compound	space group	case	theory	calculated E_g [eV]	observed
NaLiAg2HfS4	P-42m	-	evGW0@r2SCAN	3.11	-
LiHf4InC2	P-6m2	-	HSE06	0.00	-
Cs2Rb2AuI3	Cmmm	-	HSE06	3.88	-
aluminum selenide	Cc	biaxially strained by +2% in the (001) plane, cell otherwise fixed	PBEsol+D3(BJ)	1.87	unstrained Al2Se3 (Cc): band gap 3.1 eV
La2O	Cmc21	-	LDA	0.00	-
Sr2In3Sn	Cm	-	HSE06	0.00	-
Cu7P	Fm-3m	-	r2SCAN	0.00	-
MgIn2Se2Te2	C2	-	TASK	2.30	-
FrInSe2	R-3m	-	r2SCAN+D3(BJ)-ATM	1.43	-
Cd3ZnSTe3	R3m	-3% biaxial strain in the (11-20) plane	HSE06	1.14	-
Zn2Pt5Cu	I4/mmm	-	PBEsol	0.00	-
BaFe2C2	I4/mmm	-3% biaxial strain in the (001) plane	r2SCAN	0.00	-
K2NaLiSSe	Pmm2	-0.5% (100) biaxial strain	HSE06	3.51	-
Ba2Cd3Ag	R-3m	-	HSE03+SOC	0.00	-
Mg2ZnCdPt2O8	Imm2	-	r2SCAN+D3(BJ)-ATM	1.39	-
ordered Mg0.25Hg0.75Te	P-43m	-	revPBE0	1.40	-
Cs2AuAs	Cmcm	+1.5% biaxial strain in the (001) plane	DD-RSH-CAM	1.83	-
LaNiBi	F-43m	sheared by +3.6% between the [001] and [110] axes	HISS+SOC	0.31	-
MgSnTe2	R-3m	at 2 GPa	SOGGA	0.00	-
Sc2Zr2BiSb	I4mm	cell parameters taken from Sc2Ti2BiSb	r2SCAN+rVV10	0.00	-
Al5As4Sb	R3m	-	HSEsol	1.12	-
zinc-blende Si0.5Ge0.5	-	sheared by +4.5% between the [001] and [110] axes	HSE06	0.85	Si0.5Ge0.5 (alloy, amorphous): optical gap 1.45 eV (film, hydrogenated a-Si,Ge:H, about 50 at.% Ge, glow discharge, Tauc plot)
Ir3Ge	I4/mcm	-	HSE06	0.00	-
CaRu2Ge2	I4/mmm	-	HSE06	0.00	-
rhombohedral BaTiO3	R3m	-	HSE06	3.96	BaTiO3 (perovskite, P4mm): band gap 3.22 eV
PbSi3	Fmm2	cell parameters taken from SnSi3	LDA	0.00	-
β-As2Te3	R-3m	-4.5% uniaxial strain along [0001]	HISS	0.36	unstrained As2Te3 (amorphous): optical gap 0.83 eV (300 K, liquid quenched)
Sc2O2ClBr	P4mm	-	SOGGA	3.64	-
half-Heusler TiIrAs	-	-1% (001) biaxial strain	PBE0	2.28	-
Ba2SrAs2	P-3m1	+0.75% (0001) biaxial strain	M06	1.57	-
SrCuSb	P63/mmc	-	rev-vdW-DF2	0.00	-
InGaSb2O8	P-1	-	TPSSh	2.16	-